DFT results

Within r2SCAN+rVV10, GeIr2O6 (C2/m, monoclinic) is found to have a bulk modulus of 272 GPa. Within HSE06, Tl2Cu2SnS4 (Ibam, orthorhombic) is found to have a calculated band gap of 1.04 eV. In the lab, it shows a band gap of 1.4 eV (powder). The (10-14) surface of Sc2Ni3Ir (R-3m) (no spin) was studied in r2SCAN, where its surface energy equals 2.15 J/m². Within r2SCAN, CaLa4Si3O13 (P63, hexagonal) is found to have a net moment of 0.00 μB per atom. Within HSE06, DySbTe2Se (R3m, rhombohedral) (remark: 4f levels left out) is found to have a calculated band gap of 1.37 eV. Within r2SCAN, Ti3NbIn2N2(0001) (P3m1, trigonal) is found to have a surface energy of 1.84 J/m². The (110) surface of tetragonal WSi2 (I4/mmm) was studied in r2SCAN, where its surface energy equals 2.44 J/m². Within r2SCAN, elpasolite Rb2NaYF6 is found to have a net moment of 0.00 μB per atom.